Simulation summary

| Formula | Space group | System | Theory | Remark | Result | measured |
|---|---|---|---|---|---|---|
| Ga2AlBAs4 | R3m | - | rMS-RPBEl | doubtful: the gap is so narrow that the bands may be inverted | hole eff. mass (directional harmonic avg.) 0.128 m_0 | - |
| monoclinic barium metaniobate (BaNb2O6) | C2/m | -0.8% uniaxial strain parallel to [001] | optB88-vdW | - | mean atomic volume 15.7 Å³/atom | unstrained BaNb2O6 (P21/c): volume = 13.86 Å³/atom (diffraction) |
| Ba2Zn3 | Immm | - | MACE-MPA-0 (machine-learned potential) | - | shear modulus (VRH average) 8.85 GPa; modulus of elasticity (Hill average) 23.66 GPa; Poisson's ratio (Voigt–Reuss–Hill average) 0.336; polycrystalline longitudinal elastic wave velocity vl 2.649 km s⁻¹; transverse sound velocity vt of the polycrystalline aggregate 1.315 km s⁻¹; Debye temperature (elastic) 140.6 K | - |
| monoclinic Ag4Br2I3Cl3 | Cm | - | LDA | doubtful: it includes the strain energy of another functional's geometry | formation energy per atom -0.48 eV atom⁻¹ | - |
| cubic cadmium sulphide | F-43m | - | AFQMC | - | K0 65 GPa | CdS (P63mc): bulk modulus = 64.3 GPa |
| monoclinic K2TlGaSe6 | Cm | - | optB88-vdW | doubtful: it includes the strain energy of another functional's geometry | formation energy per atom -0.53 eV atom⁻¹ | - |
| In3GaP2Sb2 | C2 | - | LDA | - | mixing energy relative to In2PSb and Ga2PSb in the I-42d structure 7.164 meV per atom | - |
| trigonal Mg3CdZn2O6 | P3m1 | - | PBEsol | - | electron effective mass 0.28 m_0 | - |